Computed values

| formula | symmetry | system | experimental value | method | remark | result |
|---|---|---|---|---|---|---|
| double perovskite La₂CrFeO₆ | R3̄ | uniaxial strain ∥ [0001]: -3%, transverse dimensions constant | - | DFT-PBE | not the ground state | tension-positive uniaxial stress -1.669 GPa |
| WMoS₂Te₂ | P6̄m2 | under 6 GPa | - | PBE+D3(BJ) | - | min. optical phonon freq. at Γ (imag. as negative) 44.91 cm⁻¹ |
| cubic SrRuO3 | Pm-3m | - | SrRuO3 (orthorhombic): saturation moment per atom = 0.28 μB (low temperature) | DFT-PBEsol | - | magnetic moment 0.29 Bohr magnetons per atom |
| FeCoPtNi | Pmmm | - | FeCoPtNi (alloy, Fm-3m): saturation moment per atom = 1.452 μB (50 K, isothermal magnetization) | DFT-PBE | - | magnetic moment 1.38 Bohr magnetons per atom |
| GaAlN₂ | R3m | - | - | DFT-r2SCAN | - | formation enthalpy -1.16 eV atom⁻¹ |
| In2GaP3 | Imm2 | +1.6% uniaxial strain along [010] | - | DFT-PBEsol | - | cell volume per atom 23.7 Å^3/atom |
| Li2TiO3 | C2/c | -0.8% biaxial strain in the (001) plane | - | DFT-PBE | - | cell volume per atom 8.7 Å^3/atom |
| HfSi | Cmmm | in the unit cell of TiSi | - | revPBE | - | DOS within ~0.2 eV of E_F 0.317 states/eV per atom; mean Fermi velocity ⟨v_F⟩ 6.973 10⁵ m/s |
| Na₆LiAgS₄ | C2/m | -2% biaxial strain parallel to (010) | - | DFT-PBEsol | - | longest Na bond length in the first coordination shell 3.567 Å; lattice strain Δd/d_0 of the (010) planes 1.970 % |
| Tl₄O₃ | - | free-standing 2D crystal, -1% in-plane biaxial strain | - | DFT (LDA) | - | ionization potential 4.75 eV |
| Ca4AsNbS8 | C2/m | on the lattice of Ca4SbNbS8 | - | DFT-PBE | - | nearest-neighbor distance averaged over all atoms 2.582 Å; average distance from the As site to its 6 nearest neighbors 2.592 Å |
| TiRuIr₂O₈ | Pmmm | +2% biaxial strain parallel to (001) | - | LAK | - | DOS within ~0.4 eV of E_F 0.464 states/eV per atom |
| alpha-LiH2N | I-4 | - | highest zone-centre phonon = 3324 cm⁻¹ (tetragonal lithium amide, powder, Raman microscopy) | r²SCAN+D4 | without LO-TO splitting | ω_max(Γ) 3511 cm⁻¹ |
| VWFe21C6 | F-43m | - | - | DFT-PBE | - | largest atomic spin magnetic moment 2.480 μ_B |
| Sc₂GaN₃ | P3̄m1 | -1.2% biaxial strain parallel to (0001) | - | DFT-r2SCAN | - | unit cell dimension a 3.098 Å; c 7.578 Å; density 5.316 g cm⁻³; nearest-neighbor distance averaged over all atoms 2.178 Å; minimum first-shell distance around Sc 2.204 Å; longest Sc bond length in the first coordination shell 2.221 Å |
| GaAlAsSb | Pmm2 | - | - | DFT-PBE | doubtful: the gap is so narrow that the bands may be crossed or inverted | theoretical energy gap 0.12 eV |